Formula  Symmetry  System  Method  Remark  Result  measured
intermetallic Ta4Au  #69  under biaxial strain of -0.8% in the (001) plane  r2SCAN  -  unit cell dimension a 3.419 Å; lattice constant b 4.532 Å; unit-cell edge length c 22.93 Å; ρ 17.21 g/cm³; mean nearest-neighbour (NN) spacing 2.838 Å; shortest Au–neighbor distance in the first coordination shell 2.838 Å  -
NiSiP2  Ima2  -  r2SCAN  -  unit cell dimension a 7.199 Å; lattice constant b 7.423 Å; unit-cell edge length c 10.03 Å; ρ 3.687 g/cm³; mean nearest-neighbour (NN) spacing 2.186 Å  -
Cs2SnCl2At2  #139  -  HSE06  -  unit cell dimension a 5.671 Å; unit-cell edge length c 19.64 Å; ρ 4.603 g/cm³; mean nearest-neighbour (NN) spacing 3.224 Å; shortest Cs–neighbor distance in the first coordination shell 3.781 Å; first-shell Cs bond distance (max.) 4.079 Å  -
hcp Ar  #194  external pressure of 2 GPa  HSE06+D3  -  unit cell dimension a 3.521 Å; unit-cell edge length c 5.752 Å; ρ 2.148 g/cm³; mean nearest-neighbour (NN) spacing 3.521 Å; shortest Ar–neighbor distance in the first coordination shell 3.521 Å; first-shell Ar bond distance (max.) 3.522 Å  Ar (solid, Fm-3m) at ambient pressure: density = 1.67 g/cm³; Ar (β, hP2, P63/mmc) at ambient pressure: a = 3.76, c = 6.141 Å (below 83.8 K)
C14H9I  #62  external pressure of 6 GPa  r²SCAN+D3(BJ)  -  unit cell dimension a 22.58 Å; lattice constant b 8.679 Å; unit-cell edge length c 4.393 Å; ρ 2.347 g/cm³; mean nearest-neighbour (NN) spacing 1.170 Å; shortest H–neighbor distance in the first coordination shell 1.076 Å  C14H9I (Pnma): a = 23.161, b = 9.844, c = 4.833 Å (293 K, diffraction, on the paper's own axes)
Sr4Cr3O10 (strontium chromium oxide)  #139  -  r2SCAN  not the ground state; doubtful: the cell may not be fully relaxed  unit cell dimension a 3.813 Å; unit-cell edge length c 27.89 Å; ρ 5.460 g/cm³; mean nearest-neighbour (NN) spacing 2.063 Å; shortest O–neighbor distance in the first coordination shell 1.860 Å; first-shell O bond distance (max.) 2.021 Å  -
W3VS8 (tungsten vanadium sulfide)  #187  -  r²SCAN+D3(BJ)  -  unit cell dimension a 3.169 Å; unit-cell edge length c 24.58 Å; ρ 6.673 g/cm³; mean nearest-neighbour (NN) spacing 2.391 Å  -
intermetallic Fe3CoPt4Ni4  #25  -  PBEsol  -  unit cell dimension a 3.685 Å; lattice constant b 3.696 Å; unit-cell edge length c 10.90 Å; ρ 13.89 g/cm³; mean nearest-neighbour (NN) spacing 2.568 Å; shortest Pt–neighbor distance in the first coordination shell 2.553 Å  -
AgMnO2 (silver manganese oxide)  #2  -  PBEsol  -  unit cell dimension a 2.863 Å; lattice constant b 3.063 Å; unit-cell edge length c 6.322 Å; ρ 6.698 g/cm³; mean nearest-neighbour (NN) spacing 1.948 Å  -
Ba8Sn3GeP8  #1  under biaxial strain of -1.6% in the (001) plane  r2SCAN  -  unit cell dimension a 7.551 Å; lattice constant b 8.623 Å; unit-cell edge length c 9.834 Å; ρ 4.769 g/cm³; mean nearest-neighbour (NN) spacing 2.729 Å; shortest P–neighbor distance in the first coordination shell 2.292 Å  -
TlUF6 (thallium uranium fluoride)  #148  -  PBEsol  -  unit cell dimension a 7.746 Å; unit-cell edge length c 7.976 Å; ρ 6.688 g/cm³; mean nearest-neighbour (NN) spacing 2.181 Å  -
intermetallic PtCu4Ni2  #2  -  r2SCAN  -  unit cell dimension a 4.410 Å; lattice constant b 4.422 Å; unit-cell edge length c 4.425 Å; ρ 11.44 g/cm³; mean nearest-neighbour (NN) spacing 2.498 Å  -
Cu2ZnSnS4 (copper zinc tin sulfide)  #5  -  r2SCAN  -  unit cell dimension a 7.653 Å; lattice constant b 10.82 Å; unit-cell edge length c 5.412 Å; ρ 4.604 g/cm³; mean nearest-neighbour (NN) spacing 2.322 Å  Cu2ZnSnS4 (kesterite, I-4): density = 4.56 g/cm³
Ca3MgC6 (calcium magnesium carbide)  #6  -  r2SCAN  -  unit cell dimension a 5.731 Å; lattice constant b 4.097 Å; unit-cell edge length c 6.720 Å; ρ 2.283 g/cm³; mean nearest-neighbour (NN) spacing 1.751 Å; interaxial angle β in the conventional cell 93.30 deg  -
Sr2HfPtO6 (strontium hafnium platinum oxide)  #12  external pressure of 5 GPa  HSE06  -  unit cell dimension a 9.714 Å; lattice constant b 5.593 Å; unit-cell edge length c 5.660 Å; ρ 8.553 g/cm³; mean nearest-neighbour (NN) spacing 2.093 Å; shortest Sr–neighbor distance in the first coordination shell 2.508 Å  -
CrIn2Se2S2  #74  spin polarization neglected  r2SCAN  -  unit cell dimension a 7.359 Å; lattice constant b 7.741 Å; unit-cell edge length c 11.02 Å; ρ 5.331 g/cm³; mean nearest-neighbour (NN) spacing 2.462 Å  -
K2In2S3Te  C2  -  HSE06  -  unit cell dimension a 11.85 Å; lattice constant b 7.223 Å; unit-cell edge length c 7.430 Å; ρ 3.393 g/cm³; mean nearest-neighbour (NN) spacing 2.669 Å; interaxial angle β in the conventional cell 125.1 deg  -
intermetallic CrMn3Ni2  #38  under biaxial strain of +2.4% in the (001) plane  r2SCAN  -  unit cell dimension a 4.124 Å; lattice constant b 2.474 Å; unit-cell edge length c 12.71 Å; ρ 8.559 g/cm³; mean nearest-neighbour (NN) spacing 2.432 Å; shortest Mn–neighbor distance in the first coordination shell 2.402 Å  -
Hf2TiS4Se2  Cm  +0.5% biaxial strain in the (001) plane  HSE06+D3  -  unit cell dimension a 18.70 Å; lattice constant b 3.606 Å; unit-cell edge length c 6.082 Å; ρ 5.596 g/cm³; mean nearest-neighbour (NN) spacing 2.498 Å; shortest Ti–neighbor distance in the first coordination shell 2.434 Å  -
Cd5Hg3Se6Te2  R3m  -1.5% uniaxial strain along [1-100]  r2SCAN  -  unit cell dimension a 4.387 Å; unit-cell edge length c 86.85 Å; ρ 6.441 g/cm³; mean nearest-neighbour (NN) spacing 2.687 Å; first-shell Te bond distance (max.) 2.835 Å; mean ε_trans 0.547 %  -
F  #87  external pressure of 4 GPa  r²SCAN+D3(BJ)  -  unit cell dimension a 8.331 Å; unit-cell edge length c 2.706 Å; ρ 2.688 g/cm³; mean nearest-neighbour (NN) spacing 1.416 Å; shortest F–neighbor distance in the first coordination shell 1.416 Å; first-shell F bond distance (max.) 1.416 Å  F2 (solid) at ambient pressure: density = 1.9 g/cm³
AgInGeSe4  #82  -  HSE06  -  unit cell dimension a 5.856 Å; unit-cell edge length c 11.01 Å; ρ 5.377 g/cm³; mean nearest-neighbour (NN) spacing 2.451 Å  -
Ge2S3H2  #148  -  HSE06+D3  -  unit cell dimension a 9.840 Å; unit-cell edge length c 21.80 Å; ρ 2.654 g/cm³; mean nearest-neighbour (NN) spacing 1.819 Å; shortest H–neighbor distance in the first coordination shell 1.519 Å; first-shell H bond distance (max.) 1.526 Å  -
MgHF  #31  -  r2SCAN  -  unit cell dimension a 3.014 Å; lattice constant b 4.563 Å; unit-cell edge length c 4.548 Å; ρ 2.352 g/cm³; mean nearest-neighbour (NN) spacing 1.949 Å  -
Sr2CuPd3P4 (strontium copper palladium phosphide)  #115  under biaxial strain of -1.5% in the (001) plane  r2SCAN  -  unit cell dimension a 4.218 Å; unit-cell edge length c 9.923 Å; ρ 6.414 g/cm³; mean nearest-neighbour (NN) spacing 2.599 Å; shortest P–neighbor distance in the first coordination shell 2.416 Å; first-shell P bond distance (max.) 2.481 Å  -
LaYAl2O6  Imm2  at 3 GPa  r2SCAN  -  unit cell dimension a 5.271 Å; lattice constant b 7.441 Å; unit-cell edge length c 5.296 Å; ρ 6.039 g/cm³; mean nearest-neighbour (NN) spacing 1.974 Å; shortest La–neighbor distance in the first coordination shell 2.358 Å  -
Hf4SnS9Se  #156  external pressure of 4 GPa  HSE06+D3  -  unit cell dimension a 3.577 Å; unit-cell edge length c 28.04 Å; ρ 6.415 g/cm³; mean nearest-neighbour (NN) spacing 2.523 Å; shortest Se–neighbor distance in the first coordination shell 2.626 Å; first-shell Se bond distance (max.) 2.626 Å  -
Hf3SSeTe4  P3m1  at 4 GPa  r²SCAN+D3(BJ)  -  unit cell dimension a 3.772 Å; unit-cell edge length c 18.66 Å; ρ 8.357 g/cm³; mean nearest-neighbour (NN) spacing 2.723 Å; shortest S–neighbor distance in the first coordination shell 2.525 Å; first-shell S bond distance (max.) 2.525 Å  -
intermetallic Pt2Al3  #194  external pressure of 6 GPa  r2SCAN  -  unit cell dimension a 3.853 Å; unit-cell edge length c 12.70 Å; ρ 9.584 g/cm³; mean nearest-neighbour (NN) spacing 2.481 Å  Pt2Al3 (phase not stated) at ambient pressure: density = 9.862 g/cm³ (phase stable below 1794 K, X-ray)
Ga2GeO5  Cmcm  -  r2SCAN  -  unit cell dimension a 3.664 Å; lattice constant b 9.784 Å; unit-cell edge length c 9.606 Å; ρ 5.633 g/cm³; mean nearest-neighbour (NN) spacing 1.875 Å  Ga2GeO5 (Pnnm): density = 4.98 g/cm³
CH3Cl3Sn  Pnma  at 6 GPa  r²SCAN+D3(BJ)  -  unit cell dimension a 5.920 Å; lattice constant b 8.521 Å; unit-cell edge length c 9.308 Å; ρ 3.397 g/cm³; mean nearest-neighbour (NN) spacing 1.680 Å; shortest C–neighbor distance in the first coordination shell 1.078 Å  CH3Cl3Sn (Pnma): a = 6.411, b = 9.564, c = 10.637 Å (293 K, diffraction, on the paper's own axes)
ZnSiO3  #155  under biaxial strain of -0.5% in the (0001) plane  PBEsol  -  unit cell dimension a 4.892 Å; unit-cell edge length c 12.81 Å; ρ 5.310 g/cm³; mean nearest-neighbour (NN) spacing 1.834 Å; shortest O–neighbor distance in the first coordination shell 1.785 Å; first-shell O bond distance (max.) 1.940 Å  unstrained ZnSiO3 (amorphous): density = 3.86 g/cm³ (glass)